Computed values

HSE06+D3(BJ) predicts that HfZrSnS6 in Cm has an E_form of -1.42 eV/atom.
sX-LDA predicts that AgCd2TlSe4 in I-42m has a calculated E_gap of 0.67 eV.
optB86b-vdW gives Pd (under biaxial strain of +1.5% in the (111) plane) an electronic density of states near the Fermi level (within about 0.2 eV) of 2.246 states/eV per atom, a ⟨v_F⟩ of 2.866 10⁵ m/s, an unscreened plasma energy averaged over polarisation directions of 7.199 eV, an unscreened plasma energy in the basal plane of 7.006 eV, a c-axis unscreened plasma energy of 7.571 eV and a product of resistivity and electron mean free path, averaged over directions of 4.233 10⁻¹⁶ Ω m². Measurements on unstrained Pd (Fm-3m) find a plasma energy of 5.46 eV (Drude fit by eye to infrared optical constants), a plasma energy of 6.5 eV (crystalline, Drude fit) and a plasma energy of 5.67 eV (from infrared Drude fit, optical).
DFT (PBEsol) gives Ag2InBSe4 in I-4 a lowest zone-centre optic mode frequency (negative when imaginary) of 18.33 cm-1, an average lattice thermal conductivity at 300 K of 0.734 W/(m K), a lattice thermal conductivity κ_L along c at 300 K of 0.649 W/(m K) and an average lattice thermal conductivity of the isotopically pure crystal at 300 K of 0.739 W/(m K).
r²SCAN+D3(BJ) predicts that monoclinic As2Se3 in P21/c (-3% uniaxial strain parallel to [001]) has a strain energy of 5.920 meV per atom and a uniaxial stress σ (positive in tension) of -2.304 GPa.
r²SCAN+SOC predicts that Rh3Ag2Sb in P-3m1 (+2.4% equibiaxial strain in (0001), other strain components zero) has an electronic density of states near the Fermi level (within about 0.2 eV) of 0.871 states/eV per atom, a strain energy of 21.20 meV per atom and a ⟨σ_∥⟩ (tension positive) of 8.356 GPa.
DFT (LDA) predicts that Ba2ScAuO4 in P4/mmm (using the Ba2ScAgO4 cell parameters) has a static dielectric constant κ of 20.1.
DFT (r2SCAN) predicts that ε1-Cu3Ge in Pmmn (-1% uniaxial strain along [001]) has a d_max from Cu to its first coordination shell of 2.648 angstrom and a ⟨ε_⊥⟩ of 0.383 %.
DFT (PBEsol) gives TiPd2Zn in P4/mmm a bulk modulus B_0 of 169 GPa.
DFT (r2SCAN) gives Ba2SrRuSe6 in I4/m an electronic density of states near the Fermi level (within about 0.2 eV) of 0.462 states/eV per atom, a near-E_F spin polarization of -60.07 % and a maximum local spin moment of 0.945 μB.
MACE-MPA-0 (machine-learned potential) predicts that YCuOSe in P4/nmm has a mean atomic volume of 17.0 Å³ per atom.
EAM (force field) predicts that AlMoPt6 in P4/mmm has a Voigt–Reuss–Hill shear modulus of 53.89 GPa, a VRH-averaged elastic modulus E of 150.2 GPa, a c11 of 281.1 GPa, a c12 of 208.8 GPa, a c13 of 213.4 GPa and a c33 of 290.1 GPa.
DFT (PBEsol) gives Ti4TaCo3 in P4/mmm (remark: without LO-TO splitting) a highest phonon wavenumber at q = 0 (without LO–TO splitting) of 323 cm-1.
DFT (r2SCAN) gives Sc2SSe2 in Immm (+3% biaxial strain in the (001) plane) a mean atomic volume of 24.3 Å³ per atom.
DFT (PBEsol) gives MgZn4SSe4 in R3m (at 1.5 GPa) a lowest zone-centre optic mode frequency (negative when imaginary) of 31.47 cm-1, an ε_∞ (isotropic average) of 6.564, an orientationally averaged refractive index in the long-wavelength limit of 2.562 and a Δn (n_e − n_o) of -0.034.
mBEEF predicts that Na2AgRhCl6 in R3 (remark: doubtful: it includes the strain energy of another functional's geometry) has an E_form of -1.30 eV/atom.
DFT (r2SCAN) predicts that SnSi4 in Imma (on the lattice of GeSi4) has an average distance from each atom to its closest neighbor of 2.341 angstrom and an average of the 4 shortest interatomic distances from the Sn site of 2.571 angstrom.
MS-B86bl predicts that HgCd2ZnTe4 in I-4 has an E_form of -0.38 eV/atom.
hybrid DFT (HSE06) gives Y3AsTe2 in P-3m1 (under biaxial strain of +1.5% in the (0001) plane) a calculated E_gap of 0.00 eV.
HISS gives ZrSi2CGe2 in Imm2 (+3% biaxial strain in the (100) plane) a calculated E_gap of 0.00 eV.
PET-OMAD-S (machine-learned potential) gives Ag (under biaxial strain of +0.75% in the (110) plane) a mean atomic volume of 16.7 Å³ per atom. In the lab, unstrained Ag (Fm-3m) shows a volume of 17.06 Å³/atom (diffraction).
PET-MAD-S 1.6 (machine-learned potential) predicts that Pb2CdS2Se in I4/mmm has a bulk modulus B_0 of 55 GPa.
r²SCAN+rVV10 gives Cu2SiS3 in Cmc21 (+1% uniaxial strain parallel to [100]) a strain energy of 0.572 meV per atom and a uniaxial stress σ (positive in tension) of 1.074 GPa.
MACE-MPA-0 (machine-learned potential) predicts that Mg3Zn3GeO8 in C2/m has a v_t (polycrystal) of 3.748 km s⁻¹ and an elastic Debye temperature θ_D of 567.6 K.